First-principles data

According to DFT-PBE, ordered Cd0.5Hg0.25Zn0.25Se (Cm) (+2% biaxial strain in the (001) plane) has a volume of 28.8 Å³ per atom.
At the SevenNet-0 (machine-learned potential) level, ordered Mg0.25Cd0.25Zn0.5O (Cm) shows a volume of 13.4 Å³ per atom.
At the SevenNet-0 (machine-learned potential) level, ordered CdS0.5Se0.5 (P3m1) shows a volume of 28.1 Å³ per atom.
At the DFT-PBEsol level, ordered LiTa0.5Nb0.5O3 (R3) shows a volume of 11.1 Å³ per atom.
At the DFT-r2SCAN level, TiNbRu2 (P4/mmm) shows a volume of 15.1 Å³ per atom.
At the r²SCAN+D3(BJ) level, cubic RuO4 (+1.2% biaxial strain in the (111) plane) shows a volume of 14.8 Å³ per atom.
According to DFT-r2SCAN, Y3InC (Pm-3m) has a volume of 23.8 Å³ per atom.
At the DFT-PBE level, fluorite MgF2 shows a volume of 10.3 Å³ per atom. When MgF2 (P42/mnm) is measured, the volume is 10.73 Å³/atom (diffraction).
At the PET-OMAD-S+D3(BJ) (machine-learned potential) level, GeSi3O8 (P3) (at 3 GPa) shows a volume of 14.8 Å³ per atom.
At the DFT-r2SCAN level, Sr2PdWO6 (Fm-3m) shows a volume of 13.4 Å³ per atom.
According to DFT-PBE, ScAg2Mg (Fm-3m) has a volume of 19.3 Å³ per atom.
According to GFN1-xTB (tight binding), ordered W0.5Mo0.5S2 (P-6m2) (remark: doubtful: it relaxed to a cell whose proportions differ from the given one's by over 8%) has a volume of 17.3 Å³ per atom.
At the DFT (LDA) level, Pb2TiSnO6 (Pmm2) shows a volume of 12.7 Å³ per atom.
At the DFT-PBE level, ordered YSc0.5In0.5N2 (Cm) shows a volume of 13.6 Å³ per atom.
At the DFT-PBEsol level, ordered Mg0.2Zn0.8S0.8Se0.2 (R3m) (+3% uniaxial strain along [0001]) shows a volume of 21.1 Å³ per atom.
According to DFT (LDA), GeSi2 (C2/m) has a volume of 20.2 Å³ per atom.